First-principles data

Mn3PtNi2Sb3 (P3m1) (-3% biaxial strain in the (0001) plane) was studied in PW91, where its density of states within about 0.2 eV of the Fermi level equals 0.224 states/eV per atom, its spin polarisation near the Fermi level equals 86.12 % and its largest spin moment on one atom equals 4.055 μB. Within DFT-PBEsol, PdPtSi₂ (Pmn2₁) (+2% biaxial strain in the (010) plane, other dimensions held) is found to have a calculated band gap of 0.00 eV. Within DFT-PBEsol, WHf2SiO8 (Imm2) is found to have a density of 8.923 g/cm³, a mean distance to the nearest neighbour of 1.891 Å, a lattice constant a of 6.467 Å, a lattice constant b of 6.672 Å, a lattice constant c of 6.011 Å and a mean distance from the W site to its 6 nearest neighbours of 2.021 Å. vacancy-ordered double perovskite Cl₆Cs₂Pd was studied in GW (G0W0 from PBE), where its calculated smallest direct gap equals 3.913 eV. BaAg2As2 (I4/mmm) (+3% uniaxial strain along [100]) was studied in DFT-PBEsol, where its volume equals 22.9 Å³ per atom. In experiments on unstrained BaAg2As2 (I4/mmm), the volume is 23.02 Å³/atom (295 K, diffraction). Within RPBE, GeSn₂Zr₃ (Cm) (remark: doubtful: it includes the strain energy of another functional's geometry) is found to have a formation energy of -0.42 eV per atom. Within DFT-PBE, AlGa₂N₄Sc (P4̄2m) (-1% biaxial strain in the (001) plane) is found to have a mean electron effective mass of 0.29 electron masses. Within AM05, AgO₃Sb (Pm3̄m) (remark: doubtful) is found to have a density of states within about 0.2 eV of the Fermi level of 0.169 states/eV per atom. Within DFT-PBE, AgGeN (P6₃mc) is found to have a density of states within about 0.2 eV of the Fermi level of 0.050 states/eV per atom. Within SevenNet-0 (machine-learned potential), Pb₂Y (Cmce) is found to have a formation energy of -0.36 eV per atom. Experimentally, Pb2Y (phase not stated) has a formation enthalpy of -111.7 kJ/mol, or -0.3859 eV/atom (direct isoperibol calorimetry). BrNTa (P3m1) (at 1.5 GPa) was studied in DFT (LDA), where its density of states within about 0.4 eV of the Fermi level equals 0.415 states/eV per atom. Within RPBE, AgAu2Sn (F-43m) is found to have a volume of 20.5 Å³ per atom. Within MACE-MPA-0 (machine-learned potential), Al₂AsP (Cm) is found to have an energy relative to the Cc structure of 0.01 meV/atom. AlGaInP₃ (P3m1) was studied in DFT-PBEsol, where its transverse speed of sound in a polycrystal equals 3.308 km/s and its elastic Debye temperature equals 391.7 K. TiVGe4 (F222) (+1% uniaxial strain along [010]) was studied in PET-OMat-S (machine-learned potential), where its energy relative to the unstrained cell equals 0.935 meV/atom and its uniaxial stress, positive in tension equals 1.917 GPa. Within PET-OMat-S (machine-learned potential), ClHg₂P (R3m) is found to have a formation energy of -0.19 eV per atom.